1. wurtzite gallium(III) nitride: DFT (r2SCAN) (remark: without LO-TO splitting) ω_max(Γ) 696 cm-1 [lab value: highest zone-centre phonon 692 cm⁻¹ (300 K, inelastic x-ray scattering)]
2. AuSi (space group Immm): HSEsol computed band-gap energy 0.0 eV
3. CsGeHgRbSe4 (space group I-4): r2SCAN+D3(BJ) (remark: doubtful: it includes the strain energy of another functional's geometry) heat of formation -0.8 eV atom⁻¹
4. Mg3Se2Te3Zn2 (space group R3m): DFT (r2SCAN) harmonic mean of the directional hole effective masses 0.358 m_0
5. AsF3O4Sn3 (space group R3): DD-r2SCANH computed band-gap energy 5.9 eV
6. GaAl2BP4 (space group Amm2): DFT (r2SCAN) heat of formation -0.4 eV atom⁻¹
7. RhSiY (space group P4/nmm): DFT-PBEsol (remark: without LO-TO splitting) ω_max(Γ) 347 cm-1
8. Cd3HgSe4 (space group I-42m): PET-OMAD-S (machine-learned potential) mean atomic volume 28 Å^3/atom
9. CdHgS4Zn2 (space group P-42m), +3.6% shear strain between [110] and [001]: Hartree-Fock+SOC lowest optical-branch frequency at the BZ center (negative for an imaginary mode) 50.56 cm-1
10. AlGaS8W2 (space group Cm): DFT (r2SCAN) heat of formation -0.7 eV atom⁻¹
11. Ga5N3P2 (space group R-3m): PET-OMAD-S (machine-learned potential) bulk modulus K 147 GPa
12. InMn2O6Sb (space group R3): hybrid DFT (HSE06) (remark: not the ground state) largest single-site spin moment (m_max) 4.386 Bohr magnetons [lab value: InMn2O6Sb (alloy, R3): ordered moment 3.2 μB (for Mn, 2 K, neutron powder diffraction)]